Computed values

Formula  Symmetry  Case  Method  Remark  Net moment [μB/atom]  experimental value
Sr3NiSb2O9  P-3m1  -  r2SCAN-L  -  0.13  -
strontium iron aluminum selenide SrFeAlSe4  P4/nbm, tetragonal  -  PBEsol+SOC  -  0.68  -
Ca2FeO3Br  P4/nmm, tetragonal  -  HISS  not the ground state  0.71  -
CrSeBr  C2/m, monoclinic  on the lattice of CrTeBr  TPSSh  -  1.00  -
MnFe2Ni  P4/mmm  +1.6% biaxial strain in the (001) plane  r2SCAN  -  2.49  -
chromium palladium telluride Cr2PdTe6  P-31m, trigonal  at 8 GPa  OFR2  -  0.55  -
hafnium zirconium chromium carbide HfZr2CrC4  C2/m, monoclinic  on the lattice of HfTi2CrC4  HSE06  -  0.23  -
Ti-Cr-Ga compound Ti2CrGa2  P4/mbm, tetragonal  -  optB86b-vdW  -  0.28  -
Ti-Fe-Zn compound TiFe4Zn  F-43m, cubic  +0.8% biaxial strain in the (110) plane  PBEsol  doubtful  0.95  -
Co2Sn  P63/mmc  -  r2SCAN  -  0.79  saturation moment per atom 0.2667 μB (polycrystal, 10 K, magnetometry)
Mn-Fe-Ni compound Mn4FeNi3  Pmmm, orthorhombic  -  r2SCAN  -  2.22  -
Fe-Pt-Ni compound Fe3PtNi4  C2/m, monoclinic  -4.5% biaxial strain in the (010) plane, other dimensions held  HSE06  -  1.55  -
Co8Fe4SnSi3  Pm-3m  -  r2SCAN  -  1.50  -
Cr-Pt compound CrPt5  P4/mmm, tetragonal  -  WC  -  0.14  -
lanthanum iron scandium selenide La2FeScSe6  Fm-3m, cubic  at 3 GPa  PBEsol  -  0.09  -
La-Ni-Mn-Pb compound La2Ni3MnPb4  P-4m2, tetragonal  -  MS-B86bl  not the ground state  0.42  -
cobalt niobium oxide CoNbO3  R-3, rhombohedral  -  WC  not the ground state  0.40  -
sodium cobalt nickel oxide Na2CoNiO4  C2/m, monoclinic  -  PBEsol  -  0.12  -
Mn-Fe-Ni compound MnFe2Ni8  C2/m, monoclinic  -  r2SCAN  -  1.33  -
KRuF2Cl2  P4/mmm, tetragonal  -  HSE06  -  0.17  -
Ca2CoZnO2S2  P3m1, trigonal  -  TPSS  -  0.38  -
Nb-Co-Ni compound NbCo3Ni2  P4/mmm, tetragonal  -  GAM  -  1.04  -
Rb2MnBr4  Fmmm  +1% uniaxial strain along [001]  BLYP  -  0.00  -
Mn-Co compound Mn5Co  Cmmm, orthorhombic  -  LDA  doubtful  0.04  -